DFT results

DFT-PBEsol run on LaAgSb2 (No. 129), P = 2 GPa finished: average volume per atom = 24.8 Å^3/atom
DFT (r2SCAN) run on W3Nb2 (No. 166) finished: average volume per atom = 16.6 Å^3/atom
PET-MAD-S 1.6 (machine-learned potential) run on rhombohedral Al4C3, +0.8% uniaxial strain parallel to [0001] finished: average volume per atom = 11.6 Å^3/atom; vs measured: unstrained Al4C3 (R-3m): volume 11.42 Å³/atom (diffraction)
DFT-PBE run on hcp Cd (No. 194) finished: average volume per atom = 21.5 Å^3/atom; vs measured: volume 21.59 Å³/atom (diffraction)
PET-OMAD-S (machine-learned potential) run on antiperovskite CdCNi3 finished: average volume per atom = 11.0 Å^3/atom
DFT-PBEsol run on NiAl5 (No. 123) finished: average volume per atom = 14.7 Å^3/atom
GFN1-xTB (tight binding) run on zinc-blende BeSe (No. 216), P = 10 GPa finished: average volume per atom = 15.5 Å^3/atom
DFT-PBE run on IrPdSi2 (No. 123) finished: average volume per atom = 13.9 Å^3/atom
DFT-PBEsol run on AlBNP (P3m1) finished: average volume per atom = 11.4 Å^3/atom
DFT-PBEsol run on fluorite-type BaF2 (remark: doubtful) finished: average volume per atom = 19.2 Å^3/atom; vs measured: volume 19.86 Å³/atom (diffraction)
DFT-PBEsol run on CaAuBi (No. 216) finished: average volume per atom = 26.8 Å^3/atom; vs measured: volume 26.80 Å³/atom (diffraction)
MACE-MPA-0 (machine-learned potential) run on LiI (No. 225) finished: average volume per atom = 27.7 Å^3/atom; vs measured: volume 27.00 Å³/atom (diffraction)
DFT (LDA) run on breithauptite (NiSb) (No. 194) finished: average volume per atom = 16.3 Å^3/atom; vs measured: volume 17.28 Å³/atom (diffraction)
PET-OMat-S (machine-learned potential) run on hexagonal close-packed Ti, biaxially strained by +1.5% in the (0001) plane finished: average volume per atom = 17.7 Å^3/atom; vs measured: unstrained Ti (P63/mmc): volume 17.64 Å³/atom (diffraction)
DFT-PBE run on L12 TiPd3 finished: average volume per atom = 15.1 Å^3/atom; vs measured: volume 13.94 Å³/atom (diffraction)
EAM (force field) run on TiCuAl2 (R3m) finished: average volume per atom = 15.9 Å^3/atom